Computed values

crystal; space group; system; expt.; method; remark; result
ordered Sr₀.₅Ca₀.₅RuP; #74; -; -; GGA-PBEsol; -; bulk modulus 42 GPa
NaSe; #160; -; -; GGA-PBEsol; -; volume 25.3 Å³ per atom
ordered Cd₀.₄Hg₀.₄Zn₀.₂S; #160; -; -; HSE06; -; calculated smallest direct gap 1.164 eV
ordered Ba₀.₇₅Sr₀.₂₅O₂; #44; -; -; r²SCAN; -; volume 19.9 Å³ per atom
Rh2ZnAl; P4/mmm; -; -; MACE-MPA-0 (machine-learned potential); -; volume 13.7 Å³ per atom
ScN; #187; -; ScN (phase not stated): density = 4.21 g/cm³ (theoretical density, cubic); r²SCAN; -; "density 4.201 g/cm³; mean distance to the nearest neighbour 2.273 Å; lattice constant a 3.092 Å; lattice constant c 2.815 Å; mean distance from the Sc site to its 6 nearest neighbours 2.273 Å"
ordered Hf₀.₅Ti₀.₅Se₂; #31; -; -; GGA-PBEsol; -; "shear modulus (Hill average) 29.94 GPa; Young's modulus (Hill average) 71.13 GPa; highest zone-centre vibration of the computed cell 259.3 cm⁻¹; Poisson's ratio (Hill average) 0.188; longitudinal speed of sound in a polycrystal 3.507 km/s; transverse speed of sound in a polycrystal 2.175 km/s"
L21 TaFe₂Al; -; -; -; rSCAN; doubtful: it includes the strain energy of another functional's geometry; formation energy -0.28 eV per atom
ZrTa₂Ru; #99; -; -; GGA-PBEsol; -; volume 17.3 Å³ per atom
3R-AgAlO₂; -; (0001) plane strained biaxially by -1%; unstrained AgAlO2 (3-layer polytype, R-3m): band gap = 3.2 eV (powder, diffuse reflectance); DD-RSH-CAM; -; calculated band gap 3.37 eV
NbFePtPd; #119; with the lattice vectors of VFePtPd; -; PET-OMat-S (machine-learned potential); without LO-TO splitting; highest zone-center phonon 234 cm⁻¹
hexagonal CdTe; -; -0.5% axial strain in the [0001] direction; unstrained CdTe (F-43m): highest zone-centre phonon = 141 cm⁻¹ (Raman scattering); HSE06; without LO-TO splitting; highest zone-center phonon 143 cm⁻¹